Calculated properties

compound; symmetry; case; theory; remark; result; lab value
A15 V3Au; Pm-3n; +1.6% biaxial strain in the (110) plane, other dimensions held; PET-MAD-S 1.6 (machine-learned potential); -; minimum optical phonon frequency ω_min at the Γ point (imaginary modes negative) 72.40 1/cm; -
NiAgIn4; No. 123; -; HISS; -; minimum optical phonon frequency ω_min at the Γ point (imaginary modes negative) 72.39 1/cm; -
SrMg5Sb4; P-3m1; -; r²SCAN; -; "minimum optical phonon frequency ω_min at the Γ point (imaginary modes negative) 43.92 1/cm; κl,avg (300 K) 1.408 W/m-K; phonon thermal conductivity κph in the plane normal to c at room temperature 1.348 W/m-K; lattice thermal conductivity in the c direction at room temperature 1.529 W/m-K; directionally averaged lattice thermal conductivity at room temperature without isotope scattering 1.422 W/m-K"; -
In2GaAl2Sb5; R3m; at 1 GPa; GGA-PBEsol; -; minimum optical phonon frequency ω_min at the Γ point (imaginary modes negative) 26.42 1/cm; -
BaPdTe; No. 109; -; GGA-PBEsol; -; "minimum optical phonon frequency ω_min at the Γ point (imaginary modes negative) 47.38 1/cm; κl,avg (300 K) 2.224 W/m-K; phonon thermal conductivity κph in the plane normal to c at room temperature 2.250 W/m-K; lattice thermal conductivity in the c direction at room temperature 2.172 W/m-K; directionally averaged lattice thermal conductivity at room temperature without isotope scattering 2.248 W/m-K"; -
Ba3Sr3O2Se4; C2; -; r²SCAN; -; "minimum optical phonon frequency ω_min at the Γ point (imaginary modes negative) -99.08 1/cm; average electronic part of the relative permittivity 4.670; n_avg (long-wavelength limit, mean over directions) 2.161"; -
Li2TiO3; No. 65; -; SevenNet-0+D3(BJ) (machine-learned potential); -; minimum optical phonon frequency ω_min at the Γ point (imaginary modes negative) -131.4 1/cm; -
rutile GeO2; -; +1% uniaxial strain along [110]; GGA-PBEsol; -; "minimum optical phonon frequency ω_min at the Γ point (imaginary modes negative) 152.4 1/cm; average electronic part of the relative permittivity 4.432; n_avg (long-wavelength limit, mean over directions) 2.105"; "unstrained GeO2 (P42/mnm): electronic permittivity = 4.1 (in the basal plane); unstrained GeO2 (tetragonal, rutile, P42/mnm): refractive index = 2.05"
CsRb2Ir3S6; No. 8; -1% biaxial strain in the (001) plane; r²SCAN; -; minimum optical phonon frequency ω_min at the Γ point (imaginary modes negative) 71.39 1/cm; -
In3AlAs4; Pm; -; PET-MAD-S 1.6 (machine-learned potential); -; minimum optical phonon frequency ω_min at the Γ point (imaginary modes negative) 45.67 1/cm; -
chalcopyrite CdGeP2; -; +1% biaxial strain in the (001) plane, other dimensions held; PET-OMat-S (machine-learned potential); -; minimum optical phonon frequency ω_min at the Γ point (imaginary modes negative) 63.03 1/cm; -
In4NAs3; No. 38; -0.75% biaxial strain in the (001) plane; GGA-PBEsol; -; minimum optical phonon frequency ω_min at the Γ point (imaginary modes negative) 34.61 1/cm; -
Sc3Bi2Se; No. 71; on the lattice of Sc3Sb2Se; PET-OMAD-S (machine-learned potential); -; minimum optical phonon frequency ω_min at the Γ point (imaginary modes negative) 33.43 1/cm; -
Sc2SbBi; No. 194; at 4 GPa; HSE; -; minimum optical phonon frequency ω_min at the Γ point (imaginary modes negative) 62.97 1/cm; -
Sr2ScAg3; No. 123; -; HSE; -; minimum optical phonon frequency ω_min at the Γ point (imaginary modes negative) 47.34 1/cm; -
ZrMnCoGe; No. 216; on the lattice of TiMnCoGe; r²SCAN; -; minimum optical phonon frequency ω_min at the Γ point (imaginary modes negative) 253.2 1/cm; -
Mn2Ge; No. 194; +4.5% shear strain between [0001] and [11-20]; GGA-PBEsol; doubtful: two programs disagree under PBEsol; minimum optical phonon frequency ω_min at the Γ point (imaginary modes negative) -65.19 1/cm; -
ZnCrF6; R-3; -1.2% uniaxial strain along [0001]; GGA-PBEsol; -; minimum optical phonon frequency ω_min at the Γ point (imaginary modes negative) 110.2 1/cm; -
ZrTiGe; No. 139; -; GGA-PBEsol; -; "minimum optical phonon frequency ω_min at the Γ point (imaginary modes negative) 115.6 1/cm; phonon-limited basal-plane resistivity at room temperature 33.10 uOhm cm; phonon-induced electrical resistivity in the c direction at room temperature 42.63 uOhm cm; electron-phonon coupling constant λ 0.455; mean free path le of conduction electrons at room temperature 3.705 nm"; -
chalcopyrite ZnSiAs2; No. 122; at 1 GPa; GGA-PBEsol; -; minimum optical phonon frequency ω_min at the Γ point (imaginary modes negative) 70.65 1/cm; -
TaPd2In; No. 123; -; GGA-PBEsol; -; "minimum optical phonon frequency ω_min at the Γ point (imaginary modes negative) 94.78 1/cm; phonon-limited basal-plane resistivity at room temperature 19.35 uOhm cm; phonon-induced electrical resistivity in the c direction at room temperature 18.73 uOhm cm; electron-phonon coupling constant λ 0.666; mean free path le of conduction electrons at room temperature 5.897 nm"; -
LaTi2Ni; No. 123; -; BEEF-vdW; -; minimum optical phonon frequency ω_min at the Γ point (imaginary modes negative) 83.51 1/cm; -
Li3Zn; I4/mmm; -; PET-OMAD-S (machine-learned potential); -; minimum optical phonon frequency ω_min at the Γ point (imaginary modes negative) 177.3 1/cm; -
BeHg3S2Se2; No. 42; -2% biaxial strain in the (001) plane; GGA-PBEsol; -; minimum optical phonon frequency ω_min at the Γ point (imaginary modes negative) 21.72 1/cm; -